* tetrataenite (NiFe): PBE largest atomic moment 2.67 μB, magnetisation 1.68 T, size of the spin polarisation at Fermi level 46 %, lead of parallel spins over the best other order 76 meV per magnetic atom; vs measured: Fe0.5Ni0.5 (alloy, Fm-3m): ordered moment 2.6 μB (for Fe, neutron diffraction and magnetometry); NiFe (fcc, Fm-3m): saturation magnetisation 1.6 T
* Ga2SrS4 (Cccm, orthorhombic): r2SCAN magnetic moment 0.00 μB per atom
* AgYTe2 (Pnma, orthorhombic): r2SCAN volume 31.1 Å³ per atom
* PdCaH2 (101) (P4/mmm, tetragonal): r2SCAN work function 3.06 eV
* H in vacancy-containing W (c_vac = 12 ppm) subjected to −1 GPa at 500 °C: PBE (remark: positive pressure is hydrostatic tension) migration barrier 0.160 eV, trap's binding energy 1.30 eV
* Rh3LaB2 (P6/mmm, hexagonal), compare: mixture: RPBE band gap in RPBE 0.00 eV; vs measured: band gap 0 eV (CaCu5 type, a metal, no gap)
* 2 nm thick TiN with Σ5(210) grain boundaries decorated with both Zr and O: VASP (PBEsol), unrelaxed solution energy of copper -0.140 eV, migration barrier of copper 1.11 eV, boundary energy 1.81 J/m²
* MgCsI3 (P63/mmc, hexagonal): HSE06 computed band gap 4.05 eV; vs measured: band gap 4.8 eV (CsNiCl3 type, approximate value)
* ZnTe:P ([P] = 10^17.9 cm⁻³, growth temperature 700 °C, anion share 0.3): HSE (33% exact exchange) defect and phase energies in mass action supersaturation -0.380 eV
* Ca4Al3Si3 (P-3m1): r2SCAN density 2.16 g/cm³, energy above competing phases 101 meV/atom, cohesive energy 3.70 eV/atom, states at Fermi level 0.56 per eV per atom
* Ta5Te2S2 (10-1) (C2/m, monoclinic): RPBE adsorption energy of H by RPBE -0.28 eV, adsorption energy of S by RPBE -1.23 eV, adsorption energy of H less that of S by RPBE 0.95 eV
* ZnTe grown in a hydrogen ambient (10^−1 bar, 500 °C, anion share 0) with P at a doping level of 10^17.5 cm⁻³ and given a post-growth anneal at 450 °C: VASP (PBEsol) (remark: an upper limit) log10 of the compensating charge per cm³ 12
* Ru2TiSc (111) (Fm-3m, cubic): r2SCAN+rVV10 surface energy 2.87 J/m²
* Ga10ScLu5O24 (I4122, tetragonal): HSE06 computed band gap 5.25 eV
* Ga2Ir6B (Fm-3m, cubic): r2SCAN volume 13.7 Å³ per atom
* Ga2BaO4 (P6322, hexagonal): r2SCAN magnetic moment 0.00 μB per atom
* Rh2LaSi2 (I4/mmm, tetragonal): r2SCAN+rVV10 volume 17.4 Å³ per atom
* wolframite InTaO4 (P2/c): r2SCAN+rVV10 volume 12.0 Å³ per atom; vs measured: volume 11.98 Å³/atom (diffraction)
* Ba2RhTaO6 (Fm-3m): HSE06 computed least direct gap 3.05 eV
* CaLa2TiO6 (R-3): r2SCAN bulk modulus 130 GPa
* SnSe:Na,Ge ([Na] = 10^18.63 cm⁻³, [Ge] = 10^19.4 cm⁻³) grown at 300 °C with anion share 1: VASP (PBEsol with hybrid band edges) log10 of the holes per cm³ 18.64, acceptor level 0.00163 eV, supersaturation -0.124 eV
* 8 µm of 3C-SiC, doped to 2e15 cm⁻³: VASP (mBJ) breakdown voltage 896 V, electrons' drift velocity at breakdown 1.37 10⁷ cm/s, holes' ionisation threshold 3.68 eV
* WC on 2.6 nm HfO2 and 0.5 nm SiO2, oxygen plane with 2 C: drift-diffusion with the PBEsol/HSE06 barrier threshold voltage 0.265 V, channel charge 6.80 10¹²/cm²
* GaRh6LaGe3 (Amm2, orthorhombic): r2SCAN computed band gap 0.00 eV